CdI2-type HfSe₂ by HSE06+D3 → calculated VBM–CBM gap 1.14 eV; vs measured: band gap = 1.1 eV
orthorhombic Ti₅Al (Cmmm, no. 65) by DFT-r2SCAN → calculated VBM–CBM gap 0.00 eV
orthorhombic Ag₂CuAsSe₄ (Fmm2, no. 42) by DFT-r2SCAN → calculated VBM–CBM gap 0.00 eV
orthorhombic SrCo₂Ga₂ (Fddd, no. 70) by DFT-r2SCAN (remark: doubtful: the gap is so narrow that the bands may be crossed or inverted) → calculated VBM–CBM gap 0.06 eV
trigonal CdSe (P3₁21, no. 152) by rMS-RPBEl → calculated VBM–CBM gap 0.17 eV; vs measured: CdSe (phase not stated): band gap = 1.7 eV (n-type electrode)
monoclinic TiSi₂O₆ (C2, no. 5), +5.4% shear deformation between [001] and [010] by GW (G₀W₀@PBEsol) → calculated VBM–CBM gap 7.30 eV
tetragonal CdSb₂ (I4₁22, no. 98) by HSEsol → calculated VBM–CBM gap 0.30 eV
monoclinic Pb₆SSeTe₄ (Cm, no. 8), -3% biaxial strain in (100), no Poisson relaxation by PBE0 → calculated VBM–CBM gap 1.29 eV
rhombohedral Sr₂PtAl (R3m, no. 160) by mBEEF → calculated VBM–CBM gap 0.00 eV
rhombohedral SnGe₃Si₆ (R3m, no. 160) by rSCAN → calculated VBM–CBM gap 0.27 eV
monoclinic FeCo₄Sn (C2/m, no. 12) by PBEsol+DMFT → calculated VBM–CBM gap 0.00 eV
tetragonal Ti₂RuNi₂Si₅ (I4mm, no. 107), ordered I4mm structure with 56% unlike-atom pairs by v2-sregTM → calculated VBM–CBM gap 0.00 eV
trigonal Cs₂YScSe₄ (P3̄m1, no. 164), +3.6% biaxial strain in (112̄0), no Poisson relaxation by DFT-HSE06 → calculated VBM–CBM gap 2.48 eV
monoclinic SrLaFeSnO₆ (Pc, no. 7) by r2SCAN+rVV10 (remark: not the ground state) → calculated VBM–CBM gap 1.49 eV
C7H13Cl2N (P212121), at 2 GPa by HISS → calculated VBM–CBM gap 7.28 eV
tetragonal TaNbW₆ (P4/mmm, no. 123) by r2SCAN-L → calculated VBM–CBM gap 0.00 eV
trigonal RaIrPtO₆ (P3̄1c, no. 163) by DFT-HSE06 (remark: doubtful: the run may have ended in a false, metastable or unconverged electronic or spin state) → calculated VBM–CBM gap 0.00 eV
trigonal B₂Al₄As₅P (P3m1, no. 156) by LC-ωPBE → calculated VBM–CBM gap 5.93 eV
orthorhombic CuCd₂ScTe₄ (Ama2, no. 40) by DFT-HSE06 → calculated VBM–CBM gap 1.78 eV
tetragonal Rh₄AuCd₃ (P4/mmm, no. 123), in the unit cell of Rh₄AuIn₃ by DFT-r2SCAN → calculated VBM–CBM gap 0.00 eV
tetragonal PuRh₂Si₂ (I4/mmm, no. 139) by PBEsol+SOC (remark: not the ground state) → calculated VBM–CBM gap 0.00 eV
trigonal HfZr₃Ti₃Ga (P3m1, no. 156) by SCAN → calculated VBM–CBM gap 0.00 eV
In4Bi (P-3m1), +3.6% shear strain between [0001] and [11-20] by DFT (LDA) → calculated VBM–CBM gap 0.00 eV
tetragonal CuAl₈ (I4/mmm, no. 139), in the unit cell of NbAl₈ by HISS → calculated VBM–CBM gap 0.00 eV